Crystal  Symmetry  Case  Method  Remark  Electron effective mass [m_e]  measured
La₃Ti₂N₃O₄  I4̄m2, No. 119  ε_[001] = -1%, uniaxial  PBEsol  -  0.43  -
Sr₂HfTiO₆ (strontium hafnium titanium oxide)  I4/m, No. 87  -  PBE  doubtful  0.78  -
AlTaO₄ (aluminum tantalum oxide)  Cm, No. 8  at the lattice parameters of VTaO₄  PBE+U  doubtful  2.34  -
AlSbO₄  P3₁21, No. 152  -  r2SCAN  -  0.49  -
Hf₂SnO₆ (hafnium tin oxide)  P3̄m1, No. 164  -  PBEsol  -  0.57  -
Ba₄Zr₃SnO₁₂ (barium zirconium tin oxide)  P4/mmm, No. 123  -  PBEsol  -  0.59  -
defect chalcopyrite CdGa₂Se₄  I4̄, No. 82  (001)-plane biaxial strain: -1%  revTPSS  -  0.15  unstrained CdGa2Se4 (I-4): electron mass 0.14 m_e (single crystal, 13 K, analysis of measured exciton spectra)
Sb2STe2  Cm  -  r2SCAN+D3(BJ)  doubtful  0.21  -
GaInO₃ (gallium indium oxide)  R3c, No. 161  (0001)-plane biaxial strain: +3%  optB88-vdW  -  0.14  -
GeSiN2O  Cm  -0.75% biaxial strain in the (100) plane  LDA  -  0.42  -
MoS₂ (molybdenum sulfide)  -  isolated sheet, εxx = +1%, other strain components zero, x ∥ shortest lattice vector  non-SCC DFTB+LJ (tight binding)  -  0.58  -
CaCO₃  Ama2, No. 40  (001)-plane biaxial strain: +1%  PBE  doubtful  1.86  -
calcite-type GaBO₃  R3̄c, No. 167  -  PBEsol+U  -  0.54  -
Zn₂ScAl₃O₈ (zinc scandium aluminum oxide)  R3̄m, No. 166  -  PBEsol  -  0.35  -
GeSi₃O₈  C2, No. 5  ε_[100] = -0.8%, uniaxial  PBEsol  -  0.60  -
GaScSi₂O₇  C2, No. 5  -  PBEsol  -  0.63  -
Ba2TiSnO6  P4/mmm  -2.4% biaxial strain in the (100) plane, other dimensions held  PBEsol  doubtful  0.63  -
BaHfSi₃O₉  P6̄c2, No. 188  +1.6% (0001) biaxial strain, out-of-plane dimension fixed  mBJ  doubtful  2.45  -
LiZnN (lithium zinc nitride)  P4̄3m, No. 215  -  SCAN  -  0.18  -
ScInN₂ (scandium indium nitride)  P4/mmm, No. 123  -  PBEsol  -  0.11  -
GaBN2  R3m  at 10 GPa  PBEsol  -  0.43  -
Ga₄Al₂SbPAs₄  C2, No. 5  (001)-plane biaxial strain: -2%  LDA  -  0.06  -
Pb2AlNbO6  P4/mmm  -  PBEsol  doubtful  0.41  -
YSc₂In₃N₆ (yttrium scandium indium nitride)  Cm, No. 8  -  LDA  -  0.20  -
SnSiGe₂  I4̄2d, No. 122  -  PBE  doubtful  0.12  -
InAlO₃ (indium aluminum oxide)  R3c, No. 161  (112̄0)-plane biaxial strain: +0.5%  BLYP+D3  -  0.30  -
Al₂AsPO₈  P222, No. 16  (100)-plane biaxial strain: -2.4%  PBE+D3(BJ)  -  0.65  -
Ca₃PF₃  Pm3̄m, No. 221  -  PBE  -  0.65  -
Ge₂STe  Cm, No. 8  ε_[100] = -1.2%, uniaxial  rev-vdW-DF2  doubtful  0.18  -
CSiO₄  P2₁, No. 4  -  r2SCAN  -  0.55  -
Ba₄PbSn₅O₁₅ (barium lead tin oxide)  P4/mmm, No. 123  -  WC  doubtful: the gap is so narrow that the bands may be inverted  0.13  -
CsSbP2O8  P-3  +1.6% uniaxial strain along [0001], other dimensions held  r2SCAN  -  1.06  -